{"compound": "Ta₂NbN₃", "space_group": "P-62c, No. 190", "method": "DFT-r2SCAN", "electrical resistivity at 300 K [uOhm cm]": 12.5}
{"compound": "BaCaMg", "space_group": "P4/nmm, No. 129", "method": "DFT-r2SCAN", "electrical resistivity at 300 K [uOhm cm]": 42.2}
{"compound": "NbSiSb", "space_group": "P4/nmm, No. 129", "method": "DFT-r2SCAN", "electrical resistivity at 300 K [uOhm cm]": 19.2}
{"compound": "ordered Hf₀.₅Ti₀.₅Ge", "space_group": "R-3m, No. 166", "method": "DFT-r2SCAN", "electrical resistivity at 300 K [uOhm cm]": 29.8}
{"compound": "Hf₂BSe", "space_group": "P6₃/mmc, No. 194", "method": "DFT-r2SCAN", "electrical resistivity at 300 K [uOhm cm]": 26.1}
{"compound": "TaAg₂In", "space_group": "P4mm, No. 99", "system": "at the lattice parameters of ZrAg₂In", "method": "DFT-PBEsol", "electrical resistivity at 300 K [uOhm cm]": 27.6}
{"compound": "Ta₃HfC₄", "space_group": "Pmmm, No. 47", "system": "at the lattice parameters of Ta₃TiC₄", "method": "DFT-PBEsol", "electrical resistivity at 300 K [uOhm cm]": 14.2}
{"compound": "YScB₄", "space_group": "Pmmm, No. 47", "system": "(1+1) SL", "method": "DFT-PBEsol", "electrical resistivity at 300 K [uOhm cm]": 12.3}
{"compound": "Ti2GaN", "space_group": "R3m", "system": "on the lattice of Ti2AlN", "method": "DFT-r2SCAN", "electrical resistivity at 300 K [uOhm cm]": 24.4}
{"compound": "Ba₂TaS₂Se₂", "space_group": "I4/mmm, No. 139", "method": "DFT-r2SCAN", "electrical resistivity at 300 K [uOhm cm]": 87.5}
{"compound": "Zr3AlCN", "space_group": "P-3m1", "method": "DFT-r2SCAN", "electrical resistivity at 300 K [uOhm cm]": 63.6}
{"compound": "SrMgCu2Ge2", "space_group": "P-3m1", "method": "DFT-PBEsol", "electrical resistivity at 300 K [uOhm cm]": 18.1}
{"compound": "Sc₃HfAl₈", "space_group": "P3m1, No. 156", "method": "DFT-PBEsol", "electrical resistivity at 300 K [uOhm cm]": 27.4}
{"compound": "V₂Cu₂C", "space_group": "R-3m, No. 166", "system": "at the lattice parameters of V₂Pd₂C", "method": "DFT-r2SCAN", "electrical resistivity at 300 K [uOhm cm]": 67.0}
{"compound": "Ca2GeSi", "space_group": "Amm2", "method": "DFT-PBEsol", "electrical resistivity at 300 K [uOhm cm]": 34.6}
{"compound": "L21 YPd₂Sn", "system": "pressure: 5 GPa", "experiment": "YPd2Sn (Fm-3m) at ambient pressure: resistivity 70.45 μΩ cm (polycrystal, 300 K, ac van der Pauw four-probe)", "method": "DFT-PBEsol", "electrical resistivity at 300 K [uOhm cm]": 73.9}